HSE06+D3 run on YSbBr6 [C2] finished: net magnetic moment μ = 0.0 μB per atom
anisotropic Eliashberg theory in PBEsol run on Li2CuAl [F-43m] finished: superconducting transition temperature from anisotropic Eliashberg theory = 0.1 K
r2SCAN+rVV10 run on KScSe2 [R-3m] (remark: without LO-TO splitting) finished: highest Γ-point phonon frequency = 283 cm⁻¹
r2SCAN+rVV10 run on Na3OS3V [R3m, No. 160] finished: crystallographic density Dx = 2.47 g/cm³, E_compound − E_competing phases = 48 meV per atom, E_coh per atom = 4.07 eV per atom
r2SCAN+rVV10 run on As2KRh2 [I4/mmm, No. 139] finished: crystallographic density Dx = 6.26 g/cm³, E_compound − E_competing phases = -116 meV per atom, E_coh per atom = 4.43 eV per atom, density of states at the Fermi energy = 0.29 per eV per atom
DFT-HSE06 run on Ba2NbO6Tl [R-3, No. 148] finished: theoretical minimum direct energy gap = 3.97 eV, crystallographic density Dx = 7.50 g/cm³
r2SCAN, of the electrons alone, at long wavelengths run on HfO4Rb2Sr [I-4, No. 82] finished: n = 1.668, refractive index anisotropy (Δn) = 0.022
r2SCAN, averaged at 300 K run on Na2O3Pb2 [C2/m, No. 12] finished: average hole effective mass = 3.04 m₀
DFT-r2SCAN run on Cu2Ga2SSe3 [Pm, No. 6] finished: minimum vertical gap Eg,dir of the model's initial r²SCAN bands = 0.45 eV [measured: CuGaS0.5Se1.5 (alloy, I-42d): optical gap = 1.67 eV (absorption)]
r2SCAN+rVV10 run on Pd2AuTl3 [Cmmm] finished: crystallographic density Dx = 12.84 g/cm³, E_compound − E_competing phases = 40 meV per atom, E_coh per atom = 3.43 eV per atom, density of states at the Fermi energy = 0.48 per eV per atom
r2SCAN+rVV10 run on K4SeTe3Zr [Pnma, No. 62] finished: atomic volume = 40 Å³ per atom
r2SCAN+rVV10 run on Ba2GaO3F [I4mm] finished: E_compound − E_competing phases = 38 meV per atom
DFT-r2SCAN run on PbHgF4 [R-3m] finished: atomic volume = 16 Å³ per atom
DFT-r2SCAN run on BaSn2Te2S [Pm], gap: HSE06, wavelength: 589, thickness: 500 finished: theoretical Kane parameter Ep for the transition across the lowest direct bandgap = 0.37 eV
DFT-r2SCAN run on AsClHg3S4 [P6_3mc, No. 186] finished: theoretical energy gap = 1.8 eV [measured: band gap = 2.41 eV (optical absorption)]
r2SCAN+rVV10 run on LaNaO2 [I4_1/amd, No. 141] finished: net magnetic moment μ = 0.0 μB per atom
r2SCAN+rVV10 with independent particles and G0W0's gap, at 589 nm run on F6O11Tc4 [P-1, No. 2], gap: G0W0, wavelength: 589, thickness: 500 finished: real part of the refractive index at 589 nm (provided the direct gap exceeds the photon energy) = 2.30, double refraction at 589 nm (if that is longer than the direct-gap wavelength) = 0.364
rev-vdW-DF2 run on CdGa2I8 [P-3, No. 147] finished: net magnetic moment μ = 0.0 μB per atom
r2SCAN+rVV10 run on AsClGa [P-3m1, No. 164] finished: crystallographic density Dx = 3.84 g/cm³, E_coh per atom = 3.22 eV per atom
r2SCAN+rVV10 run on BeIn2Te4 [I-42m] finished: crystallographic density Dx = 5.51 g/cm³, E_compound − E_competing phases = -5 meV per atom, E_coh per atom = 3.17 eV per atom
DFT-r2SCAN run on GaNa3P2 [Ibam, No. 72] finished: crystallographic density Dx = 2.46 g/cm³, E_compound − E_competing phases = -2 meV per atom, E_coh per atom = 2.68 eV per atom
DFT-r2SCAN run on AlB2O12P3 [C2, No. 5] finished: crystallographic density Dx = 2.62 g/cm³, E_compound − E_competing phases = 16 meV per atom, E_coh per atom = 5.94 eV per atom
DFT-r2SCAN run on AuCs2CuS4 [Amm2, No. 38] finished: ΔEf = -0.7 eV per atom
r2SCAN+rVV10 run on KO4SnV [Cmcm, No. 63] finished: atomic volume = 17 Å³ per atom